r2SCAN gives rock-salt SrSe a volumetric mass density of 4.473 g/cm³, an avg. NN distance rNN of 3.139 Å, a unit cell dimension a of 6.277 Å and a Sr-site bond length averaged over the 6 nearest neighbours of 3.139 Å. Measurements on SrSe (Fm-3m) find a density of 4.54 g/cm³ and a = 6.246 Å (rock salt).
PET-OMat-S+D3(BJ) (machine-learned potential) predicts that trigonal Te (-0.75% equibiaxial strain in (0001)) has a lowest Γ-point phonon frequency excluding acoustic modes (imaginary reported as negative) of 80.99 1/cm.
revPBE gives tetragonal tantalum vanadium selenide TaVSe5 (space group I4mm) (under 2 GPa) (remark: doubtful) a maximum site-projected spin moment of 0.180 Bohr magnetons.
MACE-MPA-0 (machine-learned potential) gives hexagonal TlAlCO (space group P63mc) an average volume per atom of 13.8 Å^3/atom.
r2SCAN gives monoclinic indium gallium aluminum nitride InGa4AlN6 (space group Cm) a static relative permittivity of 10.1.
PBEsol gives the gallium nitride GaN (remark: without LO-TO splitting) a maximum zone-center phonon frequency (no LO-TO splitting) of 679 1/cm. Measurements on it find a highest zone-centre phonon of 692 cm⁻¹ (300 K, inelastic x-ray scattering).
rVV10 predicts that WMoSe2Te2 (space group P-6m2) (+0.75% uniaxial strain along [1-100]) has a mean ε_trans of -0.163 %.
PET-OMat-S (machine-learned potential) gives tetragonal molybdenum niobium nitride MoNbN2 (space group P4/mmm) a lowest Γ-point phonon frequency excluding acoustic modes (imaginary reported as negative) of -346.3 1/cm.